Simulation summary

Lu2CN2O2 [P63/mmc], on the lattice of In2CN2O2 / DFT-r2SCAN / bulk modulus K: 172 GPa
Mo3TiSe2Te6 [P3m1] / r2SCAN+rVV10 / formation energy per atom: -0.5 eV atom⁻¹
TiCu7 [Fm-3m] / DFT-r2SCAN / calculated band gap: 0.0 eV
CdSn3O4 [I4mm] / r2SCAN+D3(BJ) / cell volume per atom: 17 Å³ per atom
SrCuO2 [Cmcm], -2.4% uniaxial strain along [001] / WC / calculated band gap: 0.0 eV; vs observed: unstrained SrCuO2 (Cmcm): band gap = 1.42 eV (single crystal, 300 K, polarized absorption)
Ni3GeS4 [Pmm2] / DFT-r2SCAN / calculated band gap: 0.0 eV
Sb4SSeTe4, isolated sheet, uniaxial Δa/a_0 = -2%, with a the shortest lattice vector / revTPSS (remark: doubtful) / electron affinity (EA): 4.1 eV
Cs2InCl5 [P4/mmm] / SevenNet-l3i5 (machine-learned potential) (remark: without LO-TO splitting) / highest optical phonon frequency at Γ: 251 cm⁻¹
Pd3PtFe4 [C2/m] / DFT-PBEsol / length of lattice vector a: 8.314 Å / unit cell dimension b: 3.783 Å / unit-cell edge length c: 7.554 Å / ρ_calc: 11.57 g/cm³ / mean NN distance: 2.637 Å / interaxial angle β in the conventional cell: 117.0 degrees
PdPt5V4 [P4/mmm] / MS1 / density of states within about 0.2 eV of the Fermi energy: 0.655 states/eV per atom
PbSn3Au2 [Pn-3m] / SCAN+rVV10 (remark: doubtful: it includes the strain energy of another functional's geometry) / formation energy per atom: -0.1 eV atom⁻¹
Sc2SeTe2 [R-3m], (0001) biaxial strain, ε = +0.8% / DFT (LDA) / density of states within about 0.2 eV of the Fermi energy: 0.123 states/eV per atom / energy relative to the unstrained structure: 0.822 meV/atom / direction-averaged in-plane stress σ_ip (positive for tension): 0.766 GPa
Ti3Si5Ge [C2] / PET-MAD-S 1.6 (machine-learned potential) / cell volume per atom: 14 Å³ per atom
Mo2SnS5Te [P3m1] / rev-vdW-DF2 / cell volume per atom: 20 Å³ per atom
Ga3Fe2 [P-3m1] / DFT-HSE06 / calculated band gap: 0.0 eV
BiCa3O6 [R-3] / DFT-PBEsol / formation energy per atom: -2.1 eV atom⁻¹
Cd3ZnS4 [P-43m] / GW (G0W0@HSE06) / calculated smallest direct gap: 2.718 eV
Mg6SiGe3 [Cm] / DFT-r2SCAN / ρ_calc: 3.338 g/cm³ / mean NN distance: 2.649 Å / length of lattice vector a: 13.90 Å / unit cell dimension b: 8.074 Å / unit-cell edge length c: 9.827 Å / interaxial angle β in the conventional cell: 135.0 degrees
TaP [I4_1md], uniaxially strained by +0.8% along [110] / DFT-r2SCAN / energy relative to the unstrained structure: 1.218 meV/atom / applied uniaxial stress (σ > 0 for tension): 3.060 GPa
Ga2PtMn [P4/mmm] / DFT-PBEsol (remark: not the ground state; without LO-TO splitting) / highest optical phonon frequency at Γ: 241 cm⁻¹
Cu3NiCo4 [R-3m] / DFT-PBEsol / net spin moment: 0.9 μB per atom
La2Hf2O5Se2 [I4/mmm] / DFT-PBEsol (remark: without LO-TO splitting) / highest optical phonon frequency at Γ: 864 cm⁻¹
Bi2FeO6 [Pnnm], pressure: 20 GPa / LDA+U / net spin moment: 0.4 μB per atom
V2Co [I4/mcm] / DFT-HSE06 / bulk modulus K: 236 GPa